First-principles data

Formula, Symmetry, System, experiment, Theory, Result
AgC₂N₃, No. 62, "+3% (001) biaxial strain, out-of-plane dimension fixed", -, hybrid DFT (HSE06), calculated smallest direct gap 5.172 eV
ordered W₀.₇₅Mo₀.₂₅O₃, No. 47, -, -, DFT (LDA), calculated smallest direct gap 0.301 eV
YLa₃O₆, No. 148, -, -, hybrid DFT (HSE06), calculated smallest direct gap 5.347 eV; hole mass (harmonic mean over directions) 1.899 m_e
ScNbO₄, No. 141, -, "ScNbO4 (monoclinic wolframite-type, P2/c): band gap = 4.8 eV (powder, UV-vis diffuse reflectance)", DD-r2SCANH, calculated smallest direct gap 5.846 eV
KBaP, No. 216, (110) in-plane biaxial strain of +1.2%, -, rSCAN, calculated smallest direct gap 1.488 eV
CaAlSbS, No. 160, -, -, SCAN, calculated smallest direct gap 1.876 eV
SrPdBr₆, No. 148, [11̄00] axis strained uniaxially by -1%, -, DFT (LDA), calculated smallest direct gap 0.742 eV
Li₅PO, No. 123, -, -, HSE12, calculated smallest direct gap 2.431 eV; hole mass (harmonic mean over directions) 0.369 m_e